First-principles data

With PBE, we obtain for CrHfTaO6 (chromium hafnium tantalum oxide) (P42nm) a V/N of 11.7 Å³/atom.
Calculations on CsPbPS4 (Pnma) with r²SCAN yield a V/N of 28.9 Å³/atom. In the lab, it shows a volume of 28.09 Å³/atom (293 K, diffraction).